{"compound": "RuVO4", "space_group": "Cmmm, no. 65", "system": "+1% biaxial strain in the (001) plane", "method": "PBE", "volume [Å³ per atom]": 10.3}
{"compound": "wurtzite aluminum antimonide", "system": "started as Cmc21", "method": "WC", "volume [Å³ per atom]": 29.1, "experiment": "AlSb (F-43m): volume = 28.86 Å³/atom (diffraction)"}
{"compound": "SrKCO3F", "space_group": "P-6m2, no. 187", "system": "-0.75% uniaxial strain along [0001]", "method": "PET-MAD-S 1.6+D3(BJ) (machine-learned potential)", "volume [Å³ per atom]": 15.7, "experiment": "unstrained SrKCO3F (P-6m2): volume = 16.07 Å³/atom (293 K, diffraction)"}
{"compound": "VPtSe4", "space_group": "P-3m1", "method": "PBE+D3(BJ)", "volume [Å³ per atom]": 20.0}